First-principles data

DFT-HSE06 gives the (110) face of In2GaAlSe6 (C2/c, monoclinic) (8.7 Å film) a computed min. direct gap of 2.303 eV.
DFT (LDA) predicts that the (11-20) face of InAl4N2P3 (R3m, rhombohedral) (3.6 Å film) has a computed min. direct gap of 1.917 eV.
HSE12+SOC gives a 2D sheet of SbSeCl (R-3m, rhombohedral) (1 layer) a computed min. direct gap of 2.420 eV and a directionally averaged hole effective mass (harmonic mean) of 0.873 m₀.
DFT-HSE06 predicts that the (001) surface of Rb2SrSnTe4 (I-42m) (19.9 Å film) has a computed min. direct gap of 1.785 eV.
HISS gives the (100) surface of In5P2As3 (I-4m2) (8.5 Å film) a computed min. direct gap of 1.892 eV. In experiments on In5P2As3 (alloy, F-43m), the band gap is 0.79 eV (film, 77 K, photoluminescence).
DFT (LDA) gives a 2D sheet of In3GaSe4 (Cm, monoclinic) (2 layers) a computed min. direct gap of 1.002 eV.
r2SCAN+D3(BJ)-ATM gives the (100) surface of LiCaBi (Pnma) (7.7 Å film) a computed min. direct gap of 0.779 eV.
DFT (LDA) predicts that the (010) face of CaAl2O4 (P21/m, monoclinic) (7.5 Å film) has a computed min. direct gap of 4.295 eV.
DFT-HSE06 predicts that Rb2TeO2F4 (C2/m, monoclinic) has a computed min. direct gap of 5.217 eV.
r2SCAN+D3(BJ) gives a 2D sheet of CaS2O6 (R3, rhombohedral) (2 layers) a computed min. direct gap of 6.462 eV.
DFT-HSE06 predicts that the (100) surface of Rb5Cl4I (C2/m) (13.7 Å film) has a computed min. direct gap of 4.152 eV.
DFT-PBEsol predicts that scheelite-type ScVO4 (I41/a) has a computed min. direct gap of 2.396 eV. As measured, ScVO4 (I41/amd) has an optical gap of 3.49 eV (77 K, lowest band of the luminescence excitation spectrum).
HSE12+SOC predicts that the (010) face of CsPdBr3 (C2/m, monoclinic) (5.4 Å film) has a computed min. direct gap of 3.502 eV.
TPSS predicts that a 2D sheet of SbP (R3m, rhombohedral) (1 layer) has a computed min. direct gap of 2.129 eV.
HISS gives the (311) face of diamond cubic Si (9.8 Å film, hydrogen-capped) a computed min. direct gap of 2.515 eV. As measured, Si (Fd-3m) has a smallest direct gap of 3.29 eV (at 300 K, by electroreflectance, on a single crystal).
DFT-r2SCAN predicts that In3SbS6 (P21/m, monoclinic) has a computed min. direct gap of 1.908 eV.
HSEsol gives the (101) face of Rb2PoCl6 (I4/m, tetragonal) (17.9 Å film) a computed min. direct gap of 4.358 eV.
HSE12 gives the (100) face of GaAl4P2As3 (Imm2, orthorhombic) (7.9 Å film) a computed min. direct gap of 2.629 eV.
HISS predicts that the (11-20) face of Ba4CaTe5 (R-3m, rhombohedral) (9.6 Å film) has a computed min. direct gap of 2.677 eV.
HISS gives the (010) face of CdHgSe2 (Cm, monoclinic) (6.5 Å film) a computed min. direct gap of 2.113 eV.
DFT-r2SCAN gives the (010) surface of Cd2P3I (C2/c) (9.3 Å film) a computed min. direct gap of 0.370 eV. In experiments on bulk Cd2P3I (Cc), the band gap is 1.83 eV.
HSE12 predicts that the (11-20) face of Mg2SeTe (R3m, rhombohedral) (10.9 Å film) has a computed min. direct gap of 3.389 eV.
HISS predicts that Cs2Sb (Pnma, orthorhombic) has a computed min. direct gap of 0.942 eV.
HISS predicts that the (11-20) face of Ga4BP4Sb (R3m, rhombohedral) (7.6 Å film) has a computed min. direct gap of 1.445 eV.
DFT-HSE06 predicts that the (010) face of LuSeO3F (P21/m, monoclinic) (10.3 Å film) has a computed min. direct gap of 5.346 eV.
HISS gives the (11-20) surface of HgZn3S3Se (R3m) (7.8 Å film) a computed min. direct gap of 3.053 eV.
DFT-PBEsol predicts that the (010) surface of SnO (P212121) (8.2 Å film) has a computed min. direct gap of 1.652 eV. Experimentally, bulk SnO (P4/nmm) has a smallest direct gap of 2.27 eV.
r2SCAN+D3(BJ) predicts that a 2D sheet of LaBrI2 (Cmcm, orthorhombic) (2 layers) has a computed min. direct gap of 2.783 eV.
HSEsol predicts that the (010) face of Ca2ZrO4 (Pbam, orthorhombic) (19.6 Å film) has a computed min. direct gap of 4.741 eV.
HISS gives a (10-10)-oriented film of MgSc2SnO6 (about 9 Å thick (on the ordered crystal's own axes), with Al for the outermost Sc) a computed min. direct gap of 2.661 eV.
rVV10 gives a 2D sheet of Sb2SSe2 (R3m, rhombohedral) (1 layer) a computed min. direct gap of 1.078 eV. In experiments on Sb2SSe2 (alloy, Pnma), the band gap is 1.25 eV (nanostructure, optical absorption).
DFT (LDA) gives a 2D sheet of GeSb2Se4 (R3m, rhombohedral) (1 layer) (remark: doubtful: the gap is so narrow that the bands may be crossed or inverted) a computed min. direct gap of 0.390 eV.